DFT-r2SCAN predicts that TiMn3Co4 (space group Im-3m) has a maximum magnetic moment on an individual atom of 3.18 μB, a magnetisation μ0M of 1.60 T, a spin polarization ratio at the Fermi energy (absolute value) of 78 % and a min(E_non-FM) − EFM of 127 meV per magnetic atom. DFT-r2SCAN predicts that ReBe2 (space group P63/mmc) has a ρ of 11.61 g/cm³, a cohesive energy per atom of 5.45 eV/atom and a density of states at the Fermi level of 0.33 per eV per atom. In experiments on it, the density is 11.632 g/cm³ (X-ray density). DD-RSH-CAM with spin-orbit coupling gives α-SnSe (space group Pnma) a calculated lowest direct band-to-band transition energy minus band gap in DD-RSH-CAM of 0.24 eV. DFT-PBE predicts that W3Cr (space group Pm-3n) has a bulk elastic modulus of 287 GPa. DFT-r2SCAN predicts that TiW3MoC5 (space group R3m) has a volume per atom of 10 A^3/atom. r²SCAN+rVV10 predicts that Zr2Ti3BSb3 (space group P63/mcm) has a magnetic moment per atom of 0.0 Bohr magnetons per atom. GW (G0W0 from HSE06) gives CsSrH3 (space group Pm-3m) (start: HSE06) a calculated energy band gap of 5.7 eV. DFT-r2SCAN gives Lu2Ti2O5Se2 (space group I4/mmm) (remark: without LO-TO splitting) a top zone-centre optical mode of 858 cm-1. DFT-r2SCAN gives CuIn8Sn (space group P4/mmm) a ΔEf of 0.0 eV/atom. r²SCAN+rVV10 gives NaTlAg2F6 (space group P21/c) a calculated energy band gap of 1.1 eV. DFT-HSE06 predicts that CdInAlTe4 (space group P3m1) has a ΔEf of -0.5 eV/atom. r²SCANh predicts that KCuTh(CN2)3 (space group P63) has a volume per atom of 16 A^3/atom. r²SCAN+rVV10 predicts that MnCrTe2I (space group Pnma) has a volume per atom of 28 A^3/atom. DFT-r2SCAN gives CsRbPd (space group Pnma) a volume per atom of 42 A^3/atom. DD-r²SCANH with spin-orbit coupling gives ordered RbAlSe1.5S0.5 (space group Cm) a smallest vertical gap relative to the band gap Eg, both from DD-r2SCANH of 0.00 eV. r²SCAN+rVV10 gives LiBeN (space group R3m) a volume per atom of 8 A^3/atom. When LiBeN (P21/c) is measured, the volume is 8.58 Å³/atom (diffraction). DFT-r2SCAN gives Li2O2 (space group P21/c) a ΔEf of -1.4 eV/atom. In the lab, Li2O2 (P63/mmc) shows a formation enthalpy of -151.7 kcal/mol (298 K). DFT-HSE06 gives Lu2O3 (space group Pnma) (spin polarisation off) a calculated Eg (direct) of 5.68 eV and a ρ of 9.97 g/cm³. In experiments on Lu2O3 (Ia-3), the band gap is 5.79 eV (optical spectra) and the density is 9.41 g/cm³. r²SCAN+U+rVV10 gives Rb2NaCrF5 (space group I4/mmm) a ΔEf of -2.9 eV/atom. DFT-r2SCAN gives Hf6Cu3Al4 (space group C2/m) a volume per atom of 17 A^3/atom. DFT-HSE06 gives AcFeO3 (space group Imma) a magnetic moment per atom of 0.0 Bohr magnetons per atom. DFT-r2SCAN gives Ba2Ga3Si (space group P6/mmm) a magnetic moment per atom of 0.0 Bohr magnetons per atom. DFT-r2SCAN gives ordered SrHf0.5Zr0.5O3 (space group C2/m) (remark: the crystal is unstable) an energy required to liberate one O2 molecule of 11.92 eV per molecule. r²SCAN+rVV10 predicts that Mn2CrI4Br3 (space group R-3m) has a ΔEf of -0.7 eV/atom. DFT-r2SCAN predicts that CaHfF6 (space group Fm-3m) has a ΔEf of -4.1 eV/atom. r²SCAN+U+rVV10 gives Mn4NCl5 (space group C2/m) an energy relative to the most stable decomposition products of 49 meV atom⁻¹. HSE06+D3 predicts that Li2NbSe2Br (space group P63/mmc) has a calculated energy band gap of 1.6 eV. r²SCAN+U predicts that MnCrO2(OH)2 (space group Pc) has a ΔEf of -1.8 eV/atom. DFT-PBE predicts that Ru3O5F (space group Cmmm) has a volume per atom of 11 A^3/atom. r²SCAN+D4 predicts that PH2Cl (space group Cmc21) has a volume per atom of 18 A^3/atom. DFT-r2SCAN predicts that ordered Cs0.5Na0.5Mn2P2 (space group P4/mmm) has a volume per atom of 20 A^3/atom. DFT-HSE06 gives Rb2Ga2SeS3 (space group Cm) a calculated Eg (direct) of 3.94 eV.